{"formula": "TaTi₃Si₄", "sg": "Cmc2₁, no. 36", "xc": "r2SCAN", "density of states within about 0.4 eV of the Fermi level [states/eV per atom]": 0.443, "energy of mixing from TiSi and TaSi in the Pnma structure [meV/atom]": -19.74}
{"formula": "Nb₂Co₃Zn₂", "sg": "R3̄m, no. 166", "case": "(0001) surface plane, d_slab = 19.0 Å", "xc": "BLYP", "work function [eV]": 3.42}
{"formula": "W₂V₂S₅Te₃", "sg": "P3m1, no. 156", "case": "substitutional Nb on the W site (Nb_W) (next to 6 Te), 1/6 substitution", "xc": "r2SCAN+D3(BJ)", "density of states within about 0.4 eV of the Fermi level [states/eV per atom]": 0.364, "spin polarisation near the Fermi level [%]": -5.57, "net spin moment of the cell [μB]": 5.879, "largest spin moment on one atom [μB]": 1.104}
{"formula": "BaSrPt", "sg": "P3m1, no. 156", "case": "(112̄0) surface plane, d_slab = 4.4 Å", "xc": "HSE06", "ionization energy [eV]": 2.40}
{"formula": "Ta₂Ni₂GeSi", "sg": "Pmc2₁, no. 26", "case": "(010) surface plane, d_slab = 7.1 Å", "xc": "r2SCAN", "surface energy [J/m²]": 2.51}
{"formula": "Hg₃Zn₃Se₂Te₄", "sg": "Cm, no. 8", "case": "neutral vacant Hg site (Va_Hg) (site 2 of 3), 36-atom supercell, referenced to the pure elements", "xc": "PBEsol", "formation energy [eV]": 0.94}
{"formula": "HoSI", "sg": "Pmmn", "xc": "LDA (VWN)", "largest spin moment on one atom [μB]": 3.720}
{"formula": "FePd₅Au₂", "sg": "I4/mmm, no. 139", "case": "substitutional Mn on the Fe site (Mn_Fe), 1/4 substitution", "xc": "HSE06", "remark": "doubtful: it includes the strain energy of another functional's geometry", "substitution energy [eV]": -1.48}
{"formula": "Sc₂CrC₂", "sg": "C2/m, no. 12", "case": "(001) surface plane, d_slab = 11.0 Å", "xc": "HSE03", "density of states within about 0.2 eV of the Fermi level [states/eV per atom]": 0.491}
{"formula": "IrPt2CuAl8", "sg": "C222", "case": "neutral Al-on-Pt antisite (next to 8 Al and 2 Ir), 36-atom cell", "xc": "HSE06", "density of states within about 0.4 eV of the Fermi level [states/eV per atom]": 0.336}
{"formula": "In2Ga3N5", "sg": "I-4m2", "case": "P substituting for N (site 2 of 3), 1 in 25", "xc": "r2SCAN", "theoretical widest gap near the Fermi level [eV]": 0.692, "theoretical gap between filled and empty levels [eV]": 0.692, "observed": "In2Ga3N5 (alloy, P63mc): band gap 2.05 eV (film, optical transmission)"}
{"formula": "Pd₃Ag", "sg": "P6₃/mmc, no. 194", "case": "(0001) surface plane, d_slab = 9.1 Å", "xc": "SOGGA", "surface energy [J/m²]": 1.54}
{"formula": "Cu₃Al", "sg": "P6₃/mmc, no. 194", "xc": "WC", "density of states within about 0.2 eV of the Fermi level [states/eV per atom]": 0.310}
{"formula": "CaHfIr", "sg": "P4/nmm, no. 129", "case": "substitutional Ta on the Hf site (Ta_Hf), 1/8 substitution", "xc": "PET-OMAD-S (machine-learned potential)", "substitution energy [eV]": 0.71}
{"formula": "Sr4Ca3Zn2", "sg": "C2/m", "xc": "r2SCAN", "density of states within about 0.2 eV of the Fermi level [states/eV per atom]": 1.102}
{"formula": "BaCaPb2Sn4O12", "sg": "P4/mmm", "xc": "SCAN", "remark": "doubtful: it includes the strain energy of another functional's geometry", "formation energy [eV per atom]": -2.03}
{"formula": "MgLa₉Sn₂", "sg": "P4/mmm, no. 123", "case": "neutral Mg on the Sn site (Mg_Sn), 24-atom supercell, referenced to the pure elements", "xc": "r2SCAN", "formation energy [eV]": 2.01}
{"formula": "hexagonal gallium(III) sulfide", "sg": "P6₁, no. 169", "case": "substitutional As on the S site (As_S) (site 1 of 3), 1/18 substitution", "xc": "r2SCAN", "net spin moment of the cell [μB]": 1, "largest spin moment on one atom [μB]": 0.349}
{"formula": "PdNi4In", "sg": "F-43m", "case": "Cu substituting for Ni, 6.25% Cu", "xc": "PBEsol", "density of states within about 0.4 eV of the Fermi level [states/eV per atom]": 1.132}
{"formula": "ZrRh₅In₄", "sg": "P4/mmm, no. 123", "case": "(110) surface plane, d_slab = 6.9 Å", "xc": "HSE06", "work function [eV]": 4.59}
{"formula": "MgScRhZn", "sg": "F4̄3m, no. 216", "xc": "BLYP", "density of states within about 0.2 eV of the Fermi level [states/eV per atom]": 0.622, "mean Fermi velocity [10⁵ m/s]": 5.712}
{"formula": "Pd2SbTe3", "sg": "P-3", "case": "neutral Te interstitial, 36-atom cell", "xc": "rev-vdW-DF2", "density of states within about 0.4 eV of the Fermi level [states/eV per atom]": 0.530}
{"formula": "IrCo₅Ni₄", "sg": "P3m1, no. 156", "case": "substitutional Pd on the Ni site (Pd_Ni) (site 2 of 4), Pd doping level: 25%", "xc": "optB88-vdW", "density of states within about 0.4 eV of the Fermi level [states/eV per atom]": 1.217, "spin polarisation near the Fermi level [%]": -47.66, "net spin moment of the cell [μB]": 10.63, "largest spin moment on one atom [μB]": 1.698}
{"formula": "bismuth tellurochloride", "sg": "P6₃mc, no. 186", "case": "ultrathin sheet, 1L", "xc": "LDA", "remark": "doubtful", "hole mass (harmonic mean over directions) [m_e]": 0.435}